Computed values

PBE0 run on Br1 Cs1 I2 Pb1 (space group Pnma) finished: ΔH_f = -1.25 eV atom⁻¹
RPBE run on francisite (BiCu₃O₂(SeO₃)₂Cl) finished: volume = 16.9 Å³/atom [lab value: volume = 14.73 Å³/atom (diffraction)]
hybrid DFT (HSE06) run on cubic CdF₂ finished: calculated direct band gap = 5.75 eV [lab value: smallest direct gap = 8.4 eV]
vdW-DF2 run on hexagonal GaN finished: K_0 = 145 GPa [lab value: bulk modulus = 210 GPa (wurtzite, Brillouin scattering)]
optB86b-vdW run on NaSc(SeO3)2 (space group Pnma) finished: calculated direct band gap = 3.82 eV [lab value: optical gap = 5.5 eV (298 K, UV-vis diffuse reflectance)]
HSEsol run on alpha-Al2O3 (space group R-3c) finished: isotropic shear modulus = 169 GPa, polycrystalline Young's modulus E = 419 GPa, Poisson's ratio (polycrystalline average) = 0.238, c11 = 513 GPa, c12 = 172 GPa, c13 = 129 GPa [lab value: shear modulus = 160 GPa (density 4000 kg/m3, read from graph), Young's modulus = 400 GPa (corundum), Poisson's ratio = 0.27 (hexagonal, single crystal), C11 = 497.2 GPa (trigonal (rhombohedral), single crystal), C12 = 163.6 GPa (sapphire, single crystal, 298 K, resonance), C13 = 116 GPa (corundum, 298 K)]
r2SCAN0 run on orthorhombic OsB₂ finished: volume = 9.0 Å³/atom [lab value: volume = 9.14 Å³/atom (diffraction)]
G0W0@r2SCAN run on β-K2SO4-type Ba₂SiO₄, based on the r2SCAN crystal structure finished: calculated bandgap = 7.44 eV
revPBE+D3 run on Fe2Ge3 (space group P-4c2) finished: unit cell dimension a = 5.468 angstrom, c = 8.813 angstrom [lab value: a = 5.599, c = 8.953 Å (single crystal, 298 K, single-crystal X-ray diffraction)]
r2SCAN with independent particles and HSE06's gap, at long wavelengths run on Ba3 O15 Sr2 Ti5 (space group C2/m), based on the r2SCAN crystal structure finished: optical index n = 2.28, birefringence δ = 0.00185 [lab value: Ba0.6Sr0.4TiO3 (alloy, Pm-3m): refractive index = 2.25 (film, at 800 nm, Mn-doped)]
B3LYP run on Nd1 Te2 (space group P4/nmm) finished: ΔH_f = -1.38 eV atom⁻¹
DFT-LDA run on orthorhombic CaBr₂ finished: volume = 30.0 Å³/atom [lab value: volume = 32.74 Å³/atom (diffraction)]